{"formula": "CaMgHgPb", "sg": "F-43m, no. 216", "xc": "r2SCAN meta-GGA", "formation energy from the elements [eV per atom]": -0.45}
{"formula": "ScVO2(SeO3)2", "sg": "P21/c, no. 14", "case": "antisite Sc on the vanadium sublattice (Sc_V), growth conditions most conducive to defect formation", "xc": "r2SCAN with HSE06 band edges", "remark": "further charges may be stable", "defect formation energy at the valence band maximum (q = -1) [eV]": 5.55, "defect formation energy at the valence band maximum (q = -2) [eV]": 7.76, "defect formation energy at the valence band maximum (q = -3) [eV]": 11.30}
{"formula": "InAlAs2(110)/Pd3B interface", "xc": "r2SCAN with HSE06 band edges", "remark": "this method failed its lab check", "Schottky barrier to the conduction band [eV]": 0.58, "Schottky barrier to the valence band [eV]": 0.78}
{"formula": "Y4Si2O7S3", "sg": "I41/amd, no. 141", "case": "hole-type charge carriers", "xc": "HSE06 hybrid DFT", "thermopower at 300 K for a doping level of 1e+20 cm⁻³ [μV K⁻¹]": 154, "thermopower at 300 K for a doping level of 1e+21 cm⁻³ [μV K⁻¹]": 58}
{"formula": "Na5Hf2F13", "sg": "C2/m, no. 12", "case": "CB electrons", "xc": "HSE06 with spin–orbit coupling", "peak thermoelectric power factor per relaxation time at 300 K for a thermopower magnitude of 100 μV/K or more [×10¹⁰ W/(m K² s)]": 4.2}
{"formula": "Sb2Te3 (antimony telluride)", "sg": "P-3m1, no. 164", "case": "hole-type charge carriers", "xc": "HSE06 with spin–orbit coupling", "maximum S²σ/τ at 300 K [×10¹⁰ W/(m K² s)]": 14, "maximum S²σ/τ at 600 K [×10¹⁰ W/(m K² s)]": 40, "maximum S²σ/τ at 900 K [×10¹⁰ W/(m K² s)]": 72}
{"formula": "GeIrS4", "sg": "C2/m", "xc": "r2SCAN+rVV10", "V_zz(Ir) [×10²¹ V/m²]": -11.1, "η_Q(Ir)": 0.67}
{"formula": "Rb2CeTbSe4", "sg": "P2/m, no. 10", "xc": "r2SCAN+rVV10 shifted to the HSE06 gap", "remark": "4f levels left out", "direct absorption onset at α = 1 μm⁻¹ [eV]": 2.94, "theoretical E_onset − E_g [eV]": 0.16, "direct absorption onset at α = 10 μm⁻¹ [eV]": 4.89, "direct optical absorption coefficient α at λ = 589 nm [per μm]": 0.00, "theoretical maximum power conversion efficiency of a 0.5 μm thick solar cell from direct absorption [%]": 3.3}
{"formula": "La2Cu2Ge", "sg": "C2/m, no. 12", "xc": "r2SCAN meta-GGA", "net magnetic moment μ [μB/atom]": 0.00}
{"formula": "LaCeCu2O2S2", "sg": "P4mm, no. 99", "xc": "r2SCAN meta-GGA", "average volume per atom [Å3/atom]": 16.7}
{"formula": "B2 TiFe", "xc": "r2SCAN0", "formation energy from the elements [eV per atom]": -0.12, "lab value": "formation enthalpy = -45 kJ/mol (at 298 K, by solution calorimetry)"}
{"formula": "SrAgAuZn", "sg": "R3m, no. 160", "case": "197Au Mössbauer parameters", "xc": "r2SCAN meta-GGA", "ΔE_Q(Au) [mm/s]": 2.53, "V_zz(Au) [×10²¹ V/m²]": 23.8, "η_Q(Au)": 0.00}
{"formula": "Ho2HgO4", "sg": "C2/m, no. 12", "xc": "r2SCAN meta-GGA", "V_zz(Hg) [×10²¹ V/m²]": -63.9, "η_Q(Hg)": 0.17, "magnitude of e²qQ/h at the Hg site [MHz]": 598, "highest NQR transition frequency for Hg [MHz]": 300}
{"formula": "IrZnGa2", "sg": "Cmcm, no. 63", "case": "193Ir Mössbauer parameters", "xc": "r2SCAN meta-GGA", "ΔE_Q(Ir) [mm/s]": 3.35, "V_zz(Ir) [×10²¹ V/m²]": 20.7, "η_Q(Ir)": 0.57}
{"formula": "CaCoP4O12", "sg": "C2/c, no. 15", "case": "at 300 kelvin", "xc": "r2SCAN+U", "median mean free path of heat carriers [nm]": 16, "median τ_ph (heat carriers) [ps]": 6.0}
{"formula": "ordered ZnSiAs1.5P0.5", "sg": "C2, no. 5", "xc": "r2SCAN meta-GGA", "rms displacement of Zn along the a axis at 298 K [angstrom]": 0.100, "square root of the b-axis mean-square displacement of Zn at 298 K [angstrom]": 0.097, "Zn c-axis RMS displacement at 298 K [angstrom]": 0.097, "rms displacement of Si along the a axis at 298 K [angstrom]": 0.079, "square root of the b-axis mean-square displacement of Si at 298 K [angstrom]": 0.081, "Si c-axis RMS displacement at 298 K [angstrom]": 0.081}
{"formula": "Sr4Bi6O19", "sg": "I23, no. 197", "xc": "r2SCAN meta-GGA", "square root of the per-axis mean-square displacement (MSD) of Sr at 298 K [angstrom]": 0.114, "square root of the per-axis mean-square displacement (MSD) of Bi at 298 K [angstrom]": 0.076, "square root of the per-axis mean-square displacement (MSD) of O at 298 K [angstrom]": 0.106}
{"formula": "Sc2Ru5GaSi2", "sg": "P4/mbm", "xc": "r2SCAN meta-GGA", "universal anisotropy index (5G_V/G_R + K_V/K_R − 6)": 0.96}
{"formula": "IrSbAs", "sg": "P21/c, no. 14", "case": "As-site S (S_As)", "xc": "HSE06 hybrid DFT", "remark": "further charges may be stable", "(+1/-1) CTL above the VBM [eV]": 0.85, "(+1/-1) CTL below the CBM [eV]": 0.42}
{"formula": "Li4PtIrO6", "sg": "C2, no. 5", "xc": "r2SCAN shifted to the HSE06 gap", "direct optical absorption coefficient α at λ = 589 nm [per μm]": 8.9}
{"formula": "Ag3PdF7", "sg": "Cm, no. 8", "xc": "r2SCAN meta-GGA", "square root of the per-axis mean-square displacement (MSD) of Ag at 298 K [angstrom]": 0.148, "square root of the per-axis mean-square displacement (MSD) of Pd at 298 K [angstrom]": 0.104, "square root of the per-axis mean-square displacement (MSD) of F at 298 K [angstrom]": 0.156}
{"formula": "tetragonal NbP(001)/cubic MgAg(100) junction", "xc": "r2SCAN+rVV10", "remark": "the work of separation and contact potential missed their lab checks", "ideal work of separation (W_sep) [J m-2]": 2.25, "Φ(NbP) − Φ(MgAg) [eV]": 0.32}
{"formula": "AgOCN", "sg": "P21/m", "xc": "r2SCAN+rVV10", "lattice vibrational entropy at 50 K [J/(mol K)]": 24.0, "lattice vibrational entropy at 100 K [J/(mol K)]": 50.8, "lattice vibrational entropy at 200 K [J/(mol K)]": 88.8, "lattice vibrational entropy at 298 K [J/(mol K)]": 115.6, "lattice vibrational entropy at 600 K [J/(mol K)]": 170.4, "lattice vibrational entropy at 1000 K [J/(mol K)]": 215.2, "lab value": "standard entropy = 121.3 J/(mol K) (298 K, compiled standard thermodynamic table)"}
{"formula": "TlCrOsO6", "sg": "P312, no. 149", "xc": "r2SCAN meta-GGA", "V_zz(Os) [×10²¹ V/m²]": -3.93, "η_Q(Os)": 0.87, "magnitude of e²qQ/h at the Os site [MHz]": 81.8, "highest NQR transition frequency for Os [MHz]": 45.8}